First-principles data

tetragonal SrOs2B2 (No. 139)
functional: hybrid DFT (HSE06)
calculated band gap: 0.00 eV

tetragonal Sr2CaI6 (No. 136)
functional: hybrid DFT (HSE06)
calculated band gap: 4.72 eV

orthorhombic TlAsO2 (No. 57)
functional: hybrid DFT (HSE06)
calculated band gap: 3.46 eV

rhombohedral RbPt2S3 (No. 166)
functional: evGW0
calculated band gap: 2.40 eV

tetragonal Ga4GeSb2Te (No. 82)
functional: hybrid DFT (HSE06)
calculated band gap: 0.88 eV

monoclinic Sr8Hf7ZrN16 (No. 12)
functional: r2SCANh
calculated band gap: 1.18 eV

tetragonal Nb3Tc (No. 123)
functional: DFT (r2SCAN)
calculated band gap: 0.00 eV

rhombohedral CuMg8Al15O32 (No. 166)
functional: PBE0
calculated band gap: 4.07 eV

rhombohedral SbSiTe3 (No. 148)
functional: hybrid DFT (HSE06)
calculated band gap: 0.93 eV
measured: band gap = 0.6 eV (powder, optical absorption edge)

tetragonal LiAl12 (No. 139)
functional: DFT (r2SCAN)
calculated band gap: 0.00 eV

AgBi2 (P31m)
functional: r2SCAN+D4
calculated band gap: 0.00 eV
measured: AgBi2 (phase not stated): band gap = 0 eV (a metal, no gap)

MgHg2CdSe4 (I-42m)
functional: DFT (r2SCAN)
calculated band gap: 0.65 eV

orthorhombic Sr3SnH2 (No. 63)
functional: hybrid DFT (HSE06)
calculated band gap: 0.57 eV

tetragonal Sr3TiO5 (No. 140)
functional: hybrid DFT (HSE06)
calculated band gap: 4.61 eV

monoclinic ZnAu2SnTeS3 (No. 8)
functional: hybrid DFT (HSE06)
calculated band gap: 0.28 eV

ZrGe16Si15S48 (P1)
functional: hybrid DFT (HSE06)
calculated band gap: 2.63 eV

monoclinic VSi2O6 (No. 15)
functional: hybrid DFT (HSE06)
calculated band gap: 2.97 eV

Mg4ZnSe5 (Cmc21)
functional: DD-r2SCANH with spin-orbit coupling
calculated band gap: 4.17 eV

Hf4Cd2O (C2/m)
functional: DFT (r2SCAN)
calculated band gap: 0.00 eV

YAlSe3 (P21/c)
functional: hybrid DFT (HSE06)
calculated band gap: 2.68 eV

monoclinic Ag8In7WTe8Se8 (No. 5)
functional: r2SCAN+rVV10
calculated band gap: 0.00 eV

cubic Mn3Co2 (No. 213)
functional: DFT (r2SCAN)
calculated band gap: 0.00 eV

cubic Hf6Al2N (No. 225)
functional: DFT (PBEsol)
calculated band gap: 0.00 eV

tetragonal Be15PbGe16P32 (No. 81)
functional: hybrid DFT (HSE06)
calculated band gap: 0.00 eV